KB6 (space group Pm-3m) by HSE -> E_form 0.01 eV per atom
ZrRuCoGe (space group P-43m) by r²SCAN -> E_form -0.52 eV per atom
BiSbSe3 (space group P-1) by GGA-PBEsol -> E_form -0.28 eV per atom
YRu2GeP (space group I4mm) by GGA-PBEsol -> E_form -0.94 eV per atom
LiYBr4 (space group P2/m) by r²SCAN (remark: doubtful: it includes the strain energy of another functional's geometry) -> E_form -2.14 eV per atom
ordered Ba0.75Ca0.25Te0.5Se0.5 (space group Ima2) by r²SCAN -> E_form -2.17 eV per atom
ScHfP2 (space group P4/mmm) by OFR2 -> E_form -1.50 eV per atom
NaO4Cl (space group P4_2/nmc) by MACE-MPA-0 (machine-learned potential) -> E_form -0.70 eV per atom [measured: NaO4Cl (Cmcm): formation enthalpy = -0.6621 eV/atom (298.15 K, evaluated thermochemical table)]
CsAsF4 (space group C2) by SCAN+rVV10 (remark: doubtful: it includes the strain energy of another functional's geometry) -> E_form -2.61 eV per atom
YGeNO2 (space group Imma) by TM -> E_form -1.95 eV per atom
ZrV2C2 (space group Immm) by r²SCAN -> E_form -0.79 eV per atom
ordered FrPtBr1.5Cl1.5 (space group R-3m) by GGA-PBEsol -> E_form -0.95 eV per atom
Au2Pb (space group Fm-3m) by OFR2 -> E_form 0.20 eV per atom [measured: Au2Pb (Fd-3m): formation enthalpy = -9.29 kJ/mol (at 298 K, by solution calorimetry in liquid lead)]
LuIrAl (space group P-62m) by SevenNet-l3i5 (machine-learned potential) (remark: doubtful: it relaxed to a cell whose proportions differ from the given one's by over 8%) -> E_form -1.00 eV per atom
V3MnGa2C2 (space group P-3m1), P-3m1 order with 17% unlike pairs by optB88-vdW (remark: doubtful: it includes the strain energy of another functional's geometry) -> E_form -0.44 eV per atom
AgNCO (space group Cm) by r2SCAN+D3(BJ) -> E_form 0.37 eV per atom
Ag7Ga (space group Fmmm) by HSE -> E_form -0.01 eV per atom
PdNb2O6 (space group C2/m) by r²SCAN -> E_form -2.25 eV per atom
Ti5Ni6Al (space group Immm) by HSE -> E_form -0.39 eV per atom
Sn6SSe4Te (space group P3m1) by DFT-LDA (remark: doubtful: it includes the strain energy of another functional's geometry) -> E_form -0.45 eV per atom
CoPt5 (space group P4/mmm) by RPA@PBEsol (remark: doubtful: it includes the strain energy of another functional's geometry) -> E_form -0.08 eV per atom
AsTlF6 (space group R-3) by RPA@r2SCAN (remark: doubtful: it includes the strain energy of another functional's geometry) -> E_form -1.84 eV per atom
Sn3Ge7Si2 (space group Cm) by PET-OMAD-S (machine-learned potential) -> E_form 0.07 eV per atom
ZrCo2Zn (space group Fm-3m) by GGA-PBEsol -> E_form -0.31 eV per atom
V2GaSi (space group P6_3/mmc) by r²SCAN -> E_form -0.01 eV per atom
MnFe2PdCo2 (space group P4mm) by HSE -> E_form -0.42 eV per atom
Ti4MgSiC2 (space group P-6m2) by PET-OMAD-S (machine-learned potential) -> E_form -0.71 eV per atom
FeHgO (space group C2/m), spins ferromagnetic by GGA-PBEsol -> E_form -0.49 eV per atom
Mg4La2PtLi (space group Amm2) by PET-OMAD-S (machine-learned potential) -> E_form -0.30 eV per atom
KBe2BO3F2 (space group R32) by GGA-PBEsol -> E_form -2.88 eV per atom
Zr2CoGe (space group P21/m) by GGA-PBEsol -> E_form -0.66 eV per atom
Mg2ScTiIr2Zn2 (space group P-4m2) by SevenNet-0 (machine-learned potential) -> E_form -0.55 eV per atom